First-principles data

Q: What does r2SCAN+rVV10 give for PtPbO4 (Cmmm)?
A: The electronic DOS in a window of about ±0.2 eV centered on the Fermi energy is 0.145 states/eV per atom.

Q: What does PET-OMat-S (machine-learned potential) give for BaAgGa (P4/nmm)?
A: The wavenumber of the lowest-lying optical phonon at the Brillouin zone centre (negative if imaginary) is 46.69 cm^-1.

Q: What does DFT (r2SCAN) give for HfCuGe (P-6m2)?
A: The electronic DOS in a window of about ±0.2 eV centered on the Fermi energy is 0.398 states/eV per atom, the ħω_p (directional average) is 4.203 eV, the ħω_p,ab is 3.916 eV, the Drude plasma energy ħω_p along the c axis is 4.725 eV, the directionally averaged resistivity–mean free path product is 14.73 10⁻¹⁶ Ω m² and the basal-plane ρλ is 17.16 10⁻¹⁶ Ω m².

Q: What does LAK give for AgCuSb (F-43m) (-1.5% biaxial strain in the (001) plane)?
A: The mean atomic volume is 20.9 Å^3/atom.

Task: estimate the DFT (PBEsol) result for Pb2MgSe3 (P-3m1) (+1.2% biaxial strain in the (0001) plane).
Answer: calculated E_g^dir 0.383 eV

Q: What does hybrid DFT (HSE06) give for L12 Al3Ti (Pm-3m)?
A: The electronic DOS in a window of about ±0.2 eV centered on the Fermi energy is 0.459 states/eV per atom and the average Fermi velocity is 6.253 10⁵ m/s.

Task: estimate the DFT (PBEsol) result for IrV (Cmcm).
Answer: mean atomic volume 13.5 Å^3/atom
When IrV (P4/mmm) is measured, the volume is 13.79 Å³/atom (diffraction).

Task: estimate the DFT (r2SCAN) result for ordered Ta0.75Nb0.25As (C2).
Answer: mean atomic volume 17.4 Å^3/atom

Q: What does DFT (PBEsol) give for Zn3BeTe4 (P-4m2) (+1.2% biaxial strain in the (100) plane)?
A: The total energy per atom referenced to zero strain is 2.457 meV per atom and the avg. in-plane stress (+ = tension) is 1.231 GPa.

Q: What does PET-OMAD-S (machine-learned potential) give for Ge6SiC (P3m1) (+1.5% biaxial strain in the (0001) plane) (remark: without LO-TO splitting)?
A: The highest phonon wavenumber at q = 0 (without LO–TO splitting) is 611 cm^-1.

Task: estimate the r2SCAN+D3(BJ) result for KSi (P3m1).
Answer: formation energy per atom 0.03 eV per atom

Q: What does r2SCAN+SOC give for Sn4PtPd3 (Pm)?
A: The electronic DOS in a window of about ±0.2 eV centered on the Fermi energy is 0.249 states/eV per atom.

Q: What does hybrid DFT (HSE06) give for CuYSSe (P3m1)?
A: The calculated VBM–CBM gap is 2.24 eV.

Task: estimate the LMBJ result for RaLi2GeSe4 (I-42m).
Answer: directionally averaged hole effective mass (harmonic mean) 0.986 m₀

Q: What does DFT (PBEsol) give for Sr2SbI (R-3m) (remark: without LO-TO splitting)?
A: The highest phonon wavenumber at q = 0 (without LO–TO splitting) is 136 cm^-1.

Q: What does PET-OMat-S (machine-learned potential) give for ZnNaP (P63/mmc)?
A: The wavenumber of the lowest-lying optical phonon at the Brillouin zone centre (negative if imaginary) is 54.55 cm^-1.